DFT results

* scandium tantalate (ScTaO4) (P2_12_12): MACE-MPA-0+D3(BJ) (machine-learned potential) cell volume per atom 12 Å³/atom
* GeNiSiZr2 (C2/m): DFT (r2SCAN) cell volume per atom 16 Å³/atom
* Co2Hf4NiPt (Pm), under 20 GPa pressure: DFT (r2SCAN) cell volume per atom 15 Å³/atom
* BaGe2Rh3 (P6/mmm): PET-OMAD-S (machine-learned potential) cell volume per atom 18 Å³/atom
* Cd2TlAlCl4 (Cm): DFT-PBEsol cell volume per atom 28 Å³/atom
* CoNi3Fe4 (R3m): MACE-MPA-0 (machine-learned potential) cell volume per atom 12 Å³/atom
* C4HfTi2 (Immm): MACE-MPA-0 (machine-learned potential) cell volume per atom 9 Å³/atom
* FePtTa3 (Cmme): DFT-PBEsol cell volume per atom 16 Å³/atom
* Ta4AuC2As (P-6m2), +1.6% biaxial strain in the (0001) plane: DFT (r2SCAN) cell volume per atom 15 Å³/atom
* Ga2Hf6Ni (P-62m): DFT (r2SCAN) cell volume per atom 19 Å³/atom
* W4CuAgGa2 (Pm), +1.5% biaxial strain in the (001) plane: HSEsol cell volume per atom 15 Å³/atom
* PY2 (P4/nmm): vdW-DF-cx cell volume per atom 23 Å³/atom
* C6H8N2O2 (P2_1/c), (010) in-plane biaxial strain of +1%: rVV10 cell volume per atom 9 Å³/atom [measured: unstrained C6H8N2O2 (P21/c): volume = 8.64 Å³/atom (173 K, diffraction)]
* Au2GaSc3 (P4/mmm): SevenNet-l3i5 (machine-learned potential) cell volume per atom 20 Å³/atom
* Cu6NiPt3Sc6 (P-6), under 6 GPa pressure: DFT-PBEsol cell volume per atom 16 Å³/atom
* Al2MgP2 (P6_3/mmc): r2SCAN+D3(BJ) cell volume per atom 19 Å³/atom
* NbSn (P2_13): optPBE-vdW cell volume per atom 21 Å³/atom
* RuNi2Cu2 (Imm2): MACE-MPA-0 (machine-learned potential) cell volume per atom 12 Å³/atom
* In3GaAl2Sb5P (Cm): PET-MAD-S 1.6 (machine-learned potential) cell volume per atom 30 Å³/atom
* AlC3Cr2Ta2 (P6_3/mmc), (0001) in-plane biaxial strain of -0.5%: DFT-PBEsol cell volume per atom 11 Å³/atom
* GeRe2Si (P2_1): r2SCAN+SOC cell volume per atom 14 Å³/atom
* SSn5Te4 (C2/m): DFT-PBEsol cell volume per atom 29 Å³/atom
* Al5Cu4Ru (C2/m): MACE-MPA-0 (machine-learned potential) cell volume per atom 14 Å³/atom
* MoCo4Al5 (P4/mmm), +1.2% biaxial strain in the (001) plane: r2SCAN+SOC cell volume per atom 12 Å³/atom